formula  symmetry  system  method  theoretical largest eigenvalue gap in the neighborhood of the Fermi level [eV]  theoretical occupied-unoccupied gap [eV]  experiment
BaGa2O4  Ama2  -  DD-r2SCANH  6.332  6.332  -
Al2Ru  Fddd  silver dopant on an aluminum site (Ag_Al), 1 in every 16 substituted  DFT-HSE06  0.239  0.000  undoped Al2Ru (Fddd): band gap 0.3 eV (polycrystal, 95% dense, Arrhenius fit of resistivity above 500 K)